Within r²SCAN, S1 Te1 Zn2 [R3m, No. 160] is found to have a calculated direct gap Eg,dir of 0.772 eV.
Within MS-B86bl, InGaS3 [Cmc21] (+0.75% biaxial strain in the (010) plane) is found to have a calculated direct gap Eg,dir of 2.212 eV. Experimentally, unstrained InGaS3 (P61) has a band gap of 2.73 eV (imaging spectroscopic ellipsometry).
Within evGW@r2SCAN, Ruddlesden-Popper Ba2ZrO4 [I4/mmm, No. 139] (-4.5% biaxial strain in the (001) plane) is found to have a calculated direct gap Eg,dir of 5.184 eV.
Ba2 Ca1 O8 V2 [R-3m, No. 166] was studied in DD-r2SCANH, where its calculated direct gap Eg,dir equals 6.950 eV.
As1 Cl6 K2 Tl1 [R3, No. 146] (+0.8% biaxial strain in the (11-20) plane) was studied in r²SCAN, where its calculated direct gap Eg,dir equals 2.502 eV.
Within DD-r2SCANH, Ga2 Mg1 Te4 [P-42m, No. 111] is found to have a calculated direct gap Eg,dir of 1.680 eV.
Cd1 Se1 Te2 Zn2 [P2, No. 3] (+2.4% uniaxial strain along [010], other dimensions held) was studied in HSE, where its calculated direct gap Eg,dir equals 1.051 eV, its strain energy equals 4.231 meV atom⁻¹ and its uniaxial stress (tension positive) equals 2.146 GPa.
Within PBEsol+D3, Li2 O1 [Fm-3m, No. 225] is found to have a calculated direct gap Eg,dir of 5.444 eV.